* ZrCoZnIn (F-43m), neutral In-on-Zn antisite, 32-atom cell, from the pure elements: GGA-PBEsol defect formation enthalpy ΔH$_f$ 1.0 eV
* scheelite LiYF$_4$(001) slab, 10.7 Å thick: HSE calculated minimum vertical band gap 9.067 eV; vs measured: bulk LiYF4 (I41/a): optical gap 10.5 eV (host band transition energy)
* orthorhombic InGaNAs(110) slab (Pmc2$_1$), 6.6 Å thick: HSE E$_{vac}$ − E$_{CBM}$ 4.0 eV
* AgTl2CrCl6 (C2/m): HISS calculated VBM–CBM gap 3.3 eV
* hexagonal Rh-Cu compound Rh$_3$Cu(11$\bar{2}$0) slab (P$\bar{6}$m2), 8.0 Å thick: r²SCAN vacuum work function 4.5 eV
* tetragonal calcium zirconium phosphide CaZrP(100) slab (P4/nmm), 10.3 Å thick: PET-OMAD-S (machine-learned potential) surface formation energy 1.2 J m-2
* BaSi2 (P6/mmm), Zn substituting for Si, 1 in 24: GGA-PBEsol electronic DOS in a window of about ±0.4 eV centered on the Fermi energy 0.481 states/eV per atom
* BaNiO3 (P63mc), Au substituting for Ni, 1 in 6: GGA-PBEsol net magnetic moment of the simulation cell (spin only) 1 μB, max. atomic spin moment m$_s$ 0.334 μB
* monoclinic lanthanum yttrium oxide La$_4$Y$_2$O$_9$ (Cm), neutral O vacancy (V$_{O}$) (site 9 of 9), 30 atoms per supercell, pure elements as reference: SevenNet-l3i5+D3(BJ) (machine-learned potential) defect formation enthalpy ΔH$_f$ 6.8 eV
* orthorhombic Ru-Al compound RuAl$_2$(010) slab (Fddd), 10.0 Å thick: GGA-PBEsol surface formation energy 2.6 J m-2
* tetragonal cadmium fluoride CdF$_2$(110) slab (P4$_2$/mnm), 10.8 Å thick: r2SCAN+SOC surface formation energy 0.5 J m-2
* rhombohedral ordered Hf$_{1.5}$Zr$_{0.5}$CN(11$\bar{2}$0) slab (R3m), 6.5 Å thick: r2SCAN+SOC vacuum work function 3.3 eV
* Hf-Zr-Nb compound HfZr$_3$Nb, (010)-oriented slab, around 14 Å in thickness, indices relative to the ordered structure's axes, outermost Zr exchanged for Sc: r²SCAN electronic DOS in a window of about ±0.2 eV centered on the Fermi energy 1.365 states/eV per atom
* tetragonal lanthanum gallium selenide La$_5$GaSe$_4$ (I4/m), Br at the Se position (Br$_{Se}$), site fraction 1/12: rev-vdW-DF2 electronic DOS in a window of about ±0.4 eV centered on the Fermi energy 0.462 states/eV per atom
* tetragonal Ti-Nb-Au compound TiNbAu$_8$ (P4/m): GGA-PBEsol ΔE$_f$ -0.2 eV per atom
* Pt3Al (I4/mcm): r²SCAN calculated VBM–CBM gap 0.0 eV
* hexagonal Mg-Y-Cu compound Mg$_3$Y$_2$Cu(10$\bar{1}$0) slab (P6$_3$/mmc), 10.2 Å thick: GGA-PBEsol electronic DOS in a window of about ±0.2 eV centered on the Fermi energy 1.035 states/eV per atom
* orthorhombic iron cobalt platinum boride Fe$_2$CoPtB$_2$ (Fmm2): HSE calculated VBM–CBM gap 0.0 eV
* RbMgBi (P4/nmm): GGA-PBEsol (remark: without LO-TO splitting) highest-frequency Γ mode without LO–TO splitting 241 cm⁻¹
* trigonal ordered Hf$_{0.25}$Zr$_{0.75}$S$_{0.25}$Te$_{1.75}$ (P3m1), Lu at the Hf position (Lu$_{Hf}$), site fraction 1/4: rev-vdW-DF2 electronic DOS in a window of about ±0.4 eV centered on the Fermi energy 0.259 states/eV per atom
* tetragonal Pt-Pd-Au compound PtPd$_3$Au$_2$ (P4/mmm): vdW-DF3-opt1 (remark: doubtful: it includes the strain energy of another functional's geometry) ΔE$_f$ -0.1 eV per atom
* triclinic Co$_4$Pt$_6$Ni$_2$CuAu$_3$ (P1): MACE-MPA-0 (machine-learned potential) compression modulus 205 GPa
* ZnSe (Pmmn): Stillinger-Weber (force field) volume per atom 27 Å³/atom; vs measured: ZnSe (F-43m): volume 22.55 Å³/atom (diffraction)
* monoclinic CdSbSe$_2$I(100) slab (C2/m), 13.5 Å thick: PET-OMAD-S (machine-learned potential) surface formation energy 0.2 J m-2
* HfSe3 (P21/m), Re substituting for Se (site 1 of 3), 1 in 24: SG4 (remark: doubtful: it includes the strain energy of another functional's geometry) ΔE$_{sub}$ 1.9 eV
* rhombohedral Ti$_2$GeN (R$\bar{3}$m): PBEsol+DMFT maximum dynamically screened moment of a d shell in the paramagnetic state 0.138 μB, largest instantaneous d-shell magnetic moment 1.560 μB, quasiparticle mass renormalisation 1.201
* monoclinic ordered In$_{0.625}$Al$_{0.375}$P$_{0.125}$Sb$_{0.875}$ (Pm), neutral In vacancy (V$_{In}$) (site 5 of 5), 32 atoms per supercell, pure elements as reference: vdW-DF2 (remark: doubtful: it includes the strain energy of another functional's geometry) defect formation enthalpy ΔH$_f$ 0.4 eV
* trigonal vanadium palladium silver sulfide V$_2$PdAgS$_4$ (P$\bar{3}$m1), neutral Pd-on-Ag antisite defect (Pd$_{Ag}$), calculated in a cell of 32 atoms: v2-sregTM electronic DOS in a window of about ±0.4 eV centered on the Fermi energy 0.492 states/eV per atom
* Cd4Hg4Se2TeS5 (Cm): r²SCAN ΔE$_f$ -0.5 eV per atom
* tetragonal Mg-Rh-Zn compound MgRhZn(001) slab (I4/mmm), 6.8 Å thick: r2SCAN-L (remark: doubtful: it includes the strain energy of another functional's geometry) surface formation energy 0.7 J m-2
* monoclinic Ag-Cu-Al compound Ag$_5$Cu$_6$Al (Cm), neutral Ag vacancy (V$_{Ag}$) (next to 7 Ag and 6 Cu), 36 atoms per supercell, pure elements as reference: r²SCAN defect formation enthalpy ΔH$_f$ 1.1 eV
* ZrIn2Ga (I4/mmm), (100) surface, 4.1 Å film: r2SCAN+SOC (remark: doubtful: it includes the strain energy of another functional's geometry) surface formation energy 1.3 J m-2